| compound | space group | case | theory | remark | volume per atom [Å³ per atom] | observed |
|---|---|---|---|---|---|---|
| Co3IrSi4 | R3, no. 146 | +1% uniaxial deformation along [0001] | GFN1-xTB (tight binding) | - | 12.4 | - |
| C3NTi4 | Pm-3m, no. 221 | +3% uniaxial deformation along [001] | r2SCAN meta-GGA | - | 10.1 | - |
| hcp magnesium | P6_3/mmc, no. 194 | (10-10)-plane biaxial strain: -1.5% | GGA-PBE | - | 22.4 | unstrained Mg (P63/mmc): volume 23.24 Å³/atom (diffraction) |
| Sb3GaAs4 | P3m1 | at 3 GPa | PET-MAD-S 1.6 (machine-learned potential) | - | 27.3 | - |
| HfTa | Cm, no. 8 | - | GGA-PBEsol | - | 19.5 | - |
| cesium sodium lanthanum chloride (Cs2NaLaCl6) | P4/mmm, no. 123 | P4/mmm ordered phase, 33% dissimilar pairs | r2SCAN meta-GGA | - | 34.8 | - |
| CdO2Sn | P4/nmm, no. 129 | pressure: 1.5 GPa | rVV10 | - | 16.4 | - |
| LaKO2 | P63/mmc | at 1.5 GPa | GGA-PBE | - | 22.0 | LaKO2 (R-3m) at ambient pressure: volume 18.49 Å³/atom (diffraction) |
| AlGa2In3N6 | P3m1, no. 156 | - | GFN1-xTB (tight binding) | - | 14.9 | - |
| lead metastannate (PbSnO3) | Amm2, no. 38 | - | DFT-LDA | - | 13.7 | PbSnO3 (Fd-3m): volume 15.39 Å³/atom (diffraction) |
| Si2C | P3m1 | at 6 GPa | MEAM (force field) | doubtful: it relaxed to a cell whose proportions differ from the given one's by over 8% | 12.1 | - |
| Mo3Ru12W | Pmm2, no. 25 | -2% uniaxial deformation along [001] | PET-OMat-S (machine-learned potential) | - | 14.1 | - |